Benchmark for P4S9 (P21/c)

### Volume
| source | value | notes |
|---|---|---|
| lab | 25.03 Å³/atom | diffraction |
| r²SCAN+D4 | 25.26 Å³/atom | calculated |
| r²SCAN+rVV10 | 24.95 Å³/atom | calculated |
| HSE06+D3(BJ) | 23.66 Å³/atom | calculated |
| rVV10 | 24.82 Å³/atom | calculated |
| r²SCAN+D3(BJ) | 24.91 Å³/atom | calculated |
| PET-OMAD-S+D3(BJ) (machine-learned potential) | 22.04 Å³/atom | calculated |

### Formation energy
| source | value | notes |
|---|---|---|
| lab | -292 kJ/mol, or -0.233 eV/atom | formation enthalpy, 298 K |
| r²SCAN+rVV10 | -0.213 eV/atom | calculated |